compound; symmetry; system; functional; remark; result; measured
monoclinic ordered InP0.8As0.2; Cm; -; DFT (PBEsol); -; "theoretical widest DOS gap near the Fermi level E_F 0.246 eV; theoretical HOMO-LUMO gap 0.246 eV"; -
trigonal ordered Ga0.5Al0.5N; P3m1; neutral vacant nitrogen site (VN) (next to 1 Al and 3 Ga), cell size N_atoms = 36; DFT (PBEsol); -; "theoretical widest DOS gap near the Fermi level E_F 2.449 eV; theoretical HOMO-LUMO gap 0.000 eV"; -
chalcopyrite BeSiN2; I-42d; -; HSE06@PBE; -; "theoretical widest DOS gap near the Fermi level E_F 4.920 eV; theoretical HOMO-LUMO gap 4.920 eV"; -
Fe2P-type barium iodide; -; substitutional selenium on the iodine site (SeI) (4-fold site), 16.7% Se-doped; HSE06+D3(BJ); -; "theoretical widest DOS gap near the Fermi level E_F 1.874 eV; theoretical HOMO-LUMO gap 1.466 eV; net μ_spin per cell 1 Bohr magnetons; maximum site-projected spin moment 0.394 Bohr magnetons"; -
monoclinic osmium tin oxide Os3Sn15O14; Cm; neutral vacant oxygen site (VO) (site 6 of 10), cell size N_atoms = 32; DFT (r2SCAN); -; "theoretical widest DOS gap near the Fermi level E_F 1.719 eV; theoretical HOMO-LUMO gap 1.719 eV"; -
trigonal magnesium zinc oxide MgZn5O6; P3m1; substitutional lithium on the zinc site (LiZn) (site 4 of 5), on 1 of 15 sublattice sites; vdW-DF-cx; -; "theoretical widest DOS gap near the Fermi level E_F 1.399 eV; theoretical HOMO-LUMO gap 0.000 eV"; -
monoclinic cadmium manganese selenide CdMnSe2; C2/m; neutral manganese on the cadmium site (MnCd), cell size N_atoms = 32; DFT (PBEsol); -; "theoretical widest DOS gap near the Fermi level E_F 0.204 eV; theoretical HOMO-LUMO gap 0.204 eV"; -
ordered InSe0.5S0.5; -; substitutional phosphorus on the selenium site (PSe) in a sheet, on 1 of 9 sublattice sites; WC; -; "theoretical widest DOS gap near the Fermi level E_F 0.901 eV; theoretical HOMO-LUMO gap 0.257 eV"; -
rhombohedral ordered Li3Sb0.5As0.5; R-3m; neutral vacant arsenic site (VAs), cell size N_atoms = 32; hybrid DFT (HSE06); doubtful; "theoretical widest DOS gap near the Fermi level E_F 0.444 eV; net μ_spin per cell 1 Bohr magnetons"; -
monoclinic Si3CO8; C2; substitutional indium on the silicon site (InSi) (site 2 of 2), on 1 of 12 sublattice sites; HSEsol; -; "theoretical widest DOS gap near the Fermi level E_F 5.732 eV; theoretical HOMO-LUMO gap 0.217 eV; net μ_spin per cell 1 Bohr magnetons; maximum site-projected spin moment 0.341 Bohr magnetons"; -
W2Se3Te; P-3m1; -; HSE06@PBE; -; "theoretical widest DOS gap near the Fermi level E_F 1.091 eV; theoretical HOMO-LUMO gap 1.091 eV"; -
ilmenite-type MnMgO3; -; substitutional tin on the magnesium site (SnMg), on 1 of 8 sublattice sites; DFT (LDA); -; "theoretical widest DOS gap near the Fermi level E_F 1.147 eV; theoretical HOMO-LUMO gap 0.000 eV"; -
rutile tin dioxide; P42/mnm; neutral vacant oxygen site (VO), cell size N_atoms = 24; DFT (PBE); -; "theoretical widest DOS gap near the Fermi level E_F 0.902 eV; theoretical HOMO-LUMO gap 0.902 eV"; undoped SnO2 (rutile, P42/mnm): band gap 3.5 eV
orthorhombic Mg3CdSeTe3; Pmm2; neutral vacant cadmium site (VCd), cell size N_atoms = 32; PBE0; -; "theoretical widest DOS gap near the Fermi level E_F 2.595 eV; theoretical HOMO-LUMO gap 2.595 eV"; -
ScBi2SbTe6; Cm; neutral Bi interstitial, 30-atom cell; DFT (PBE); -; "theoretical widest DOS gap near the Fermi level E_F 0.211 eV; theoretical HOMO-LUMO gap 0.000 eV"; -
tetragonal silver copper indium sulfide AgCuIn2S4; I-4; neutral vacant silver site (VAg), cell size N_atoms = 32; PBE+D3(BJ); -; "theoretical widest DOS gap near the Fermi level E_F 0.287 eV; theoretical HOMO-LUMO gap 0.000 eV"; -
trigonal Ga2In2SSe3; P3m1; substitutional arsenic on the sulfur site (AsS), on 1 of 4 sublattice sites; PBE0+D4; -; "theoretical widest DOS gap near the Fermi level E_F 0.782 eV; theoretical HOMO-LUMO gap 0.000 eV"; -
orthorhombic Al3Ga3P4As2; Pmm2; -; PBE+D3(BJ); -; "theoretical widest DOS gap near the Fermi level E_F 1.405 eV; theoretical HOMO-LUMO gap 1.405 eV"; -
rhombohedral aluminum carbide; R-3m; neutral interstitial aluminum (Al_i), cell size N_atoms = 28; DFT (PBEsol); -; "theoretical widest DOS gap near the Fermi level E_F 0.622 eV; theoretical HOMO-LUMO gap 0.000 eV"; undoped Al4C3 (R-3m): band gap 2.3 eV (single crystal, optical absorption)
ZrS2 (zirconium disulfide); -; neutral vacant sulfur site (VS) in a sheet, cell size N_atoms = 36; DFT (PBE); -; "theoretical widest DOS gap near the Fermi level E_F 1.243 eV; theoretical HOMO-LUMO gap 0.000 eV"; -
trigonal Zn6S5Se; P3m1; substitutional arsenic on the sulfur site (AsS) (site 4 of 5), on 1 of 15 sublattice sites; DFT (PBEsol); -; "theoretical widest DOS gap near the Fermi level E_F 1.494 eV; theoretical HOMO-LUMO gap 0.000 eV"; -
α-Ga4GeO8; -; -; r2SCAN0; -; "theoretical widest DOS gap near the Fermi level E_F 5.362 eV; theoretical HOMO-LUMO gap 5.362 eV"; -
Ba2SrTi3O9; Cm; -; PBEsol0; -; "theoretical widest DOS gap near the Fermi level E_F 4.510 eV; theoretical HOMO-LUMO gap 4.510 eV"; -
monoclinic SnGe3Si2N8; Pm; neutral vacant nitrogen site (VN) (site 4 of 8), cell size N_atoms = 28; DFT (LDA); -; "theoretical widest DOS gap near the Fermi level E_F 0.616 eV; theoretical HOMO-LUMO gap 0.000 eV"; -